Simulation summary

Calculations on CH$_6$N$_4$O$_4$ [P2$_1$/c, No. 14] with r²SCAN+D3(BJ) yield a computed band gap of 2.74 eV.

Calculations on BaSrSnBiO$_6$ [F-43m, No. 216] with WC yield a density of states within about 0.2 eV of the Fermi level of 0.109 states/eV per atom.

Calculations on NiPt$_3$ [P4/mmm, No. 123] with OFR2 (remark: not the ground state) yield a volume of 14.0 Å³ per atom.

Calculations on BaSnV$_2$O$_8$ [P-3m1, No. 164] with DFT (PBEsol) yield a lowest optical phonon at the zone centre (negative if imaginary) of -41.00 cm⁻¹, a mean electronic relative permittivity of 3.625, a long-wavelength refractive index (mean over directions) of 1.904 and a birefringence (extraordinary less ordinary index) of -0.062.

With CHGNet 0.3.0 (machine-learned potential), we obtain for Ti$_3$Co$_2$PtSi$_3$ [Cm, No. 8] (+2% uniaxial strain along [001]) a volume of 15.1 Å³ per atom.

Calculations on MgZr$_4$N$_5$ [Immm, No. 71] (+3% biaxial strain in the (001) plane, other dimensions held) with DFT (r2SCAN) yield a mean distance to the nearest neighbour of 2.309 Å, a shortest distance from Mg to its first shell of neighbours of 2.320 Å and a longest distance from Mg to its first shell of neighbours of 2.335 Å.

With DFT (PBEsol), we obtain for orthorhombic-I ZrO2 [Pbca] an electron effective mass of 1.35 electron masses.

Calculations on InAuSb [F-43m, No. 216] with hybrid DFT (HSE06) yield a computed band gap of 0.00 eV.

With DFT (PBEsol), we obtain for Pt4Ni5 [I4/mmm] (+1.6% biaxial strain in the (001) plane) a density of states within about 0.2 eV of the Fermi level of 1.683 states/eV per atom, a spin polarisation near the Fermi level of -54.51 %, a largest spin moment on one atom of 0.768 μB, an energy relative to the unstrained cell of 5.124 meV/atom and a mean in-plane stress, positive in tension of 4.123 GPa.

Calculations on CaMg$_3$La$_2$Ni$_4$ [C222, No. 21] with N12 yield a formation energy of -0.13 eV per atom.

With DFT (r2SCAN), we obtain for Co5Al4Ge [P4/mmm] (spins alternating (100) planes) (remark: doubtful: it includes the strain energy of another functional's geometry) an energy relative to the ferromagnetic start of 8.09 meV per Co atom.

Calculations on Sc$_3$Hf$_3$MnTeSe [P-6, No. 174] (spins ferromagnetic) with DFT (PBEsol) yield a formation energy of -0.66 eV per atom.

With DFT (r2SCAN), we obtain for CdMn$_3$Se$_2$Te$_2$ [R3m, No. 160] (remark: not the ground state) a magnetic moment of 1.88 μB per atom.

With rVV10, we obtain for LuTaS$_4$ [P2/m, No. 10] a shear modulus (Hill average) of 25.40 GPa, a Young's modulus (Hill average) of 62.49 GPa and a Poisson's ratio (Hill average) of 0.230.

Calculations on Sb$_4$Te$_3$ [R-3m, No. 166] (-2.25% biaxial strain in the (0001) plane) with HSE06+D3(BJ) yield a computed band gap of 0.00 eV.

Calculations on CaInZnSi$_2$ [I-4m2, No. 119] with HISS yield a bulk modulus of 64 GPa.

Calculations on Nb4Mo8IrRh3 [Cm] (+1.5% biaxial strain in the (001) plane) with hybrid DFT (HSE06) yield a volume of 15.9 Å³ per atom.

Calculations on TiCuPtAl [F-43m, No. 216] with hybrid DFT (HSE06) yield a lowest optical phonon at the zone centre (negative if imaginary) of 100.1 cm⁻¹.

Calculations on Li$_2$SrO$_2$ [P-3m1, No. 164] with DFT (PBEsol) yield a computed band gap of 4.15 eV.

Calculations on HfS$_3$ (hafnium trisulfide) [Cmcm, No. 63] with rev-vdW-DF2 yield a computed band gap of 0.90 eV. When HfS3 (monoclinic P2_1/m, P21/m) is measured, the band gap is 2.45 eV (single crystal, UV-VIS absorption).

With PET-OMat-S (machine-learned potential), we obtain for Nb$_2$MoIr$_3$Co$_6$ [Pmmm, No. 47] (-1.2% biaxial strain in the (001) plane) an energy relative to the unstrained cell of 4.539 meV/atom and a mean in-plane stress, positive in tension of -4.753 GPa.

Calculations on CsTiSe$_2$ [C2/c, No. 15] (-2% biaxial strain in the (100) plane) with hybrid DFT (HSE06) yield a computed band gap of 1.85 eV.

Calculations on MgTiN$_2$ [I-42d, No. 122] with DFT (PBEsol) (remark: without LO-TO splitting) yield a highest zone-center phonon of 771 cm⁻¹.

With BLYP, we obtain for NaScAs$_2$O$_7$ [C2, No. 5] (-1% biaxial strain in the (001) plane) a volume of 13.9 Å³ per atom.

With MS2, we obtain for Be$_2$CuAlTe$_4$ [I-42m, No. 121] a hole mass (harmonic mean over directions) of 0.346 m_e.

With DFT (r2SCAN), we obtain for Ti$_3$InO [Cmcm, No. 63] a formation energy of -1.29 eV per atom.

With DFT (r2SCAN), we obtain for Ca$_2$Zn$_4$AlSn$_3$ [C222, No. 21] a computed band gap of 0.00 eV.

Calculations on Fe$_{13}$Co$_2$ [C2/m, No. 12] with DFT (PBEsol) yield a volume of 11.0 Å³ per atom.

With SCAN, we obtain for BaCaRuAlO$_6$ [F-43m, No. 216] (remark: not the ground state) a magnetic moment of 0.30 μB per atom.

With DFT (PBEsol), we obtain for CoCuAgAl3 [I4/mmm] a formation energy of -0.30 eV per atom.

With rVV10, we obtain for C$_3$H$_6$N$_8$ [P-1, No. 2] (at 1 GPa) a computed smallest direct gap of 3.773 eV.

Calculations on Ca$_3$ZnTaNbO$_9$ [P3m1, No. 156] with MACE-MPA-0 (machine-learned potential) yield a lowest optical phonon at the zone centre (negative if imaginary) of -195.9 cm⁻¹.